{"formula": "orthorhombic NbTi3Si4", "sg": "Pmmm, no. 47", "xc": "GGA-PBEsol", "cell volume per atom [Å^3/atom]": 14.5}
{"formula": "orthorhombic MnAsO4", "sg": "Cmcm, no. 63", "xc": "MACE-MPA-0 (machine-learned potential)", "cell volume per atom [Å^3/atom]": 12.6, "measured": "MnAsO4 (P21/c): volume = 11.89 Å³/atom (293 K, diffraction)"}
{"formula": "CsCd4P3", "sg": "R-3m", "xc": "r²SCAN", "cell volume per atom [Å^3/atom]": 26.3}
{"formula": "monoclinic SnGe2Si3N8", "sg": "Pm, no. 6", "xc": "LDA", "cell volume per atom [Å^3/atom]": 11.8}
{"formula": "Cs2NaSbCl6", "sg": "P4/mmm", "xc": "GGA-PBEsol", "cell volume per atom [Å^3/atom]": 30.7}
{"formula": "1T-HfS2", "sg": "P-3m1, no. 164", "xc": "SevenNet-0+D3(BJ) (machine-learned potential)", "cell volume per atom [Å^3/atom]": 21.4}
{"formula": "tetragonal MoWN", "sg": "I4_1md, no. 109", "xc": "GGA-PBE", "cell volume per atom [Å^3/atom]": 12.1}
{"formula": "monoclinic ZnMgSi2N4", "sg": "P2/m, no. 10", "xc": "GGA-PBE", "cell volume per atom [Å^3/atom]": 8.7}
{"formula": "alpha-quartz SiO2", "sg": "P3121", "xc": "r²SCAN", "cell volume per atom [Å^3/atom]": 12.6, "measured": "volume = 12.55 Å³/atom (diffraction)"}
{"formula": "quartz-type GeO2", "xc": "GGA-PBE", "cell volume per atom [Å^3/atom]": 14.4, "measured": "volume = 13.53 Å³/atom (diffraction)"}
{"formula": "orthorhombic GeTiO4", "sg": "Cmmm, no. 65", "xc": "rigid-ion Morse (force field)", "cell volume per atom [Å^3/atom]": 9.9}
{"formula": "orthorhombic Sn3AgIn4Au2", "sg": "Amm2, no. 38", "xc": "PET-OMAD-S (machine-learned potential)", "cell volume per atom [Å^3/atom]": 22.8}
{"formula": "orthorhombic GeSi2O6", "sg": "C222, no. 21", "xc": "GGA-PBEsol", "cell volume per atom [Å^3/atom]": 14.7}
{"formula": "rhombohedral TiHf2N3", "sg": "R32, no. 155", "xc": "GGA-PBEsol", "cell volume per atom [Å^3/atom]": 11.0}
{"formula": "Ge3Si2C", "sg": "P3m1", "xc": "GGA-PBEsol", "cell volume per atom [Å^3/atom]": 18.2}
{"formula": "trigonal ordered ZnSe0.5S0.5", "sg": "P3m1, no. 156", "xc": "r²SCAN", "cell volume per atom [Å^3/atom]": 21.1}
{"formula": "Cd2In2AlGaO8", "sg": "C2/m", "xc": "SevenNet-0 (machine-learned potential)", "cell volume per atom [Å^3/atom]": 12.9}
{"formula": "monoclinic ordered Ta0.5Nb0.5P", "sg": "Pc, no. 7", "xc": "PET-OMat-S (machine-learned potential)", "cell volume per atom [Å^3/atom]": 16.0}
{"formula": "monoclinic ordered SnS0.25Se1.75", "sg": "C2, no. 5", "xc": "r²SCAN", "cell volume per atom [Å^3/atom]": 32.1}
{"formula": "orthorhombic AlTi", "sg": "Amm2, no. 38", "xc": "MACE-MPA-0 (machine-learned potential)", "cell volume per atom [Å^3/atom]": 16.4}
{"formula": "Ru2Al3", "sg": "I4/mmm", "xc": "PET-OMat-S (machine-learned potential)", "cell volume per atom [Å^3/atom]": 13.8}
{"formula": "orthorhombic AlGaAsP", "sg": "I2_12_12_1, no. 24", "xc": "PW91", "cell volume per atom [Å^3/atom]": 22.3}
{"formula": "trigonal Pb2Al2La", "sg": "P-3m1, no. 164", "xc": "SevenNet-0 (machine-learned potential)", "cell volume per atom [Å^3/atom]": 28.7}
{"formula": "monoclinic ordered Ge0.25Sn0.75O2", "sg": "P2/m, no. 10", "xc": "rigid-ion Morse (force field)", "cell volume per atom [Å^3/atom]": 11.3}
{"formula": "monoclinic ordered Zr0.5Ti0.5O2", "sg": "Pc, no. 7", "xc": "PET-OMat-S (machine-learned potential)", "cell volume per atom [Å^3/atom]": 11.2}
{"formula": "rhombohedral AlLuO3", "sg": "R3c, no. 161", "xc": "GGA-PBE", "cell volume per atom [Å^3/atom]": 10.4}
{"formula": "ZnSnO3", "sg": "C2/m", "xc": "r²SCAN", "cell volume per atom [Å^3/atom]": 12.2}
{"formula": "orthorhombic NbTaO5", "sg": "Pmc2_1, no. 26", "xc": "revPBE", "cell volume per atom [Å^3/atom]": 12.8}
{"formula": "InAlPAs", "sg": "Pmm2", "xc": "GGA-PBE", "cell volume per atom [Å^3/atom]": 24.8}
{"formula": "ZrSi2-type HfGe2", "xc": "PET-OMat-S (machine-learned potential)", "cell volume per atom [Å^3/atom]": 18.1, "measured": "volume = 18.03 Å³/atom (diffraction)"}
{"formula": "FeSi-type RuSi", "sg": "P213", "xc": "GGA-PBEsol", "cell volume per atom [Å^3/atom]": 12.9}
{"formula": "KSbO3", "sg": "R-3", "xc": "GGA-PBEsol", "cell volume per atom [Å^3/atom]": 15.4, "measured": "volume = 15.11 Å³/atom (diffraction)"}